Al2SiO2N2 (R3m)
functional: r²SCAN
theoretical band gap: 4.0 eV
experimental value: Al2SiO2N2 (beta-sialon, P63/m): band gap 5.0 eV (ceramic)

K2Pb2S3 (I213)
functional: HSE06
theoretical band gap: 2.2 eV

AsLiRh2 (Fm-3m, no. 225)
functional: r²SCAN
theoretical band gap: 0.0 eV

KO6P2Y (P-31c, no. 163)
functional: HSE06
theoretical band gap: 6.5 eV

BaF6V2 (P63/mmc, no. 194)
functional: r2SCAN+U
theoretical band gap: 3.1 eV

CoCrO6Pr2 (P21/c, no. 14)
functional: r²SCAN
remark: 4f levels left out
theoretical band gap: 1.2 eV

Br6NiRb2 (Fm-3m, no. 225)
functional: HSE06
theoretical band gap: 0.9 eV

Ba2P4Si (I-42d, no. 122)
functional: DD-RSH-CAM with spin-orbit coupling
theoretical band gap: 1.6 eV

Rb2Te3 (Pnma, no. 62)
functional: r2SCAN+rVV10
theoretical band gap: 0.9 eV

Pb3SnZr5 (P63/mcm, no. 193)
functional: HSE06
theoretical band gap: 0.0 eV

Cs3BP2 (C2/c)
functional: HSE06
theoretical band gap: 2.4 eV

AgCl2 (P2/c, no. 13)
functional: HSE06
theoretical band gap: 1.3 eV

BrSbTe (P3m1, no. 156)
functional: HSE06
theoretical band gap: 1.1 eV

FeMn2NaO6 (Pmc21, no. 26)
functional: HSE06
theoretical band gap: 2.7 eV

CdF7TlZr (Cmcm, no. 63)
functional: HSE06
theoretical band gap: 6.4 eV

B2BaO6Sn (R-3c, no. 167)
functional: r²SCAN
theoretical band gap: 4.6 eV